Calculated properties

Crystal; Symmetry; System; Theory; Result; experiment
Cd3SSeTe; P3m1, no. 156; phosphorus-on-tellurium substitution (PTe) (site 1 of 2), dopant: P, 16.7%; GGA-PBEsol; "unit cell dimension a 4.292 angstrom; unit cell dimension c 21.32 angstrom; mean dopant–neighbour distance over the 4 closest atoms 2.476 angstrom; per-atom volume change ΔV/V_0 -2.123 %"; -
AlGa5N6; P3m1, no. 156; carbon-on-nitrogen substitution (CN) (site 6 of 6), on 1 of 18 sublattice sites; GGA-PBE; "unit cell dimension a 3.205 angstrom; unit cell dimension c 15.71 angstrom; mean dopant–neighbour distance over the 4 closest atoms 1.973 angstrom; per-atom volume change ΔV/V_0 0.619 %"; -
ZnSnO3; R32; Cl substituting for O (site 2 of 2), 1 in 24; GGA-PBE; "unit cell dimension a 5.391 angstrom; unit cell dimension c 14.77 angstrom; mean dopant–neighbour distance over the 4 closest atoms 2.529 angstrom; per-atom volume change ΔV/V_0 4.780 %"; -
Sn4CuAu3; C2/m, no. 12; -; GGA-PBEsol; "unit cell dimension a 13.07 angstrom; b 4.297 angstrom; unit cell dimension c 7.403 angstrom; density 10.91 g/cc; nearest-neighbor distance averaged over all atoms 2.716 angstrom; β angle of the conventional unit cell 124.2 deg"; -
In3Sc2Y2N7; Imm2, no. 44; carbon-on-nitrogen substitution (CN) (site 1 of 7), dopant: C, 7.14%; r²SCAN; "unit cell dimension a 3.324 angstrom; b 4.760 angstrom; unit cell dimension c 23.01 angstrom; mean dopant–neighbour distance over the 6 closest atoms 2.362 angstrom; per-atom volume change ΔV/V_0 0.865 %"; -
monoclinic lithium zirconium oxide; C2/c, no. 15; -; GGA-PBEsol; "unit cell dimension a 5.332 angstrom; b 9.021 angstrom; unit cell dimension c 5.366 angstrom; density 4.239 g/cc; nearest-neighbor distance averaged over all atoms 2.077 angstrom; β angle of the conventional unit cell 111.6 deg"; a = 5.427, b = 9.031, c = 5.423 Å (powder X-ray diffraction, on the paper's own axes), density 4150 kg/m³ (298 K, theoretical density)
Cu3InO2; R-3m, no. 166; cadmium-on-indium substitution (CdIn), on 1 of 4 sublattice sites; GGA-PBEsol; "unit cell dimension a 5.722 angstrom; unit cell dimension c 9.725 angstrom; mean dopant–neighbour distance over the 2 closest atoms 2.411 angstrom; per-atom volume change ΔV/V_0 -0.860 %"; -
Mo4S3Se2Te3; P3m1, no. 156; antimony-on-selenium substitution (SbSe) (site 2 of 2), dopant: Sb, 16.7%; PBE+D3(BJ); "unit cell dimension a 3.310 angstrom; unit cell dimension c 25.50 angstrom; mean dopant–neighbour distance over the 3 closest atoms 2.707 angstrom; per-atom volume change ΔV/V_0 -0.113 %"; -
Sn13Rh4Ca3; Pm-3n, no. 223; lead-on-tin substitution (PbSn) (12-fold site), on 1 of 26 sublattice sites; r²SCAN; "unit cell dimension a 9.762 angstrom; mean dopant–neighbour distance over the 12 closest atoms 3.396 angstrom; per-atom volume change ΔV/V_0 0.143 %"; -
TiHfSi2; Pmn21, no. 31; zirconium-on-titanium substitution (ZrTi), dopant: Zr, 12.5%; GGA-PBEsol; "unit cell dimension a 3.696 angstrom; b 6.681 angstrom; unit cell dimension c 5.119 angstrom; mean dopant–neighbour distance over the 7 closest atoms 2.683 angstrom; per-atom volume change ΔV/V_0 1.228 %"; -
SnVSe4; P2/m, no. 10; bromine-on-selenium substitution (Br_Se) (next to 2 Sn and 1 V), dopant: Br, 25%; rev-vdW-DF2; "unit cell dimension a 5.886 angstrom; b 3.615 angstrom; unit cell dimension c 6.883 angstrom; mean dopant–neighbour distance over the 3 closest atoms 2.879 angstrom; per-atom volume change ΔV/V_0 5.313 %"; -
Al3PN2; Cmc21; -; GGA-PBE; "unit cell dimension a 10.20 angstrom; b 5.805 angstrom; unit cell dimension c 5.380 angstrom; density 2.918 g/cc; nearest-neighbor distance averaged over all atoms 1.996 angstrom; average distance between P and its 4 nearest neighbours 2.357 angstrom"; -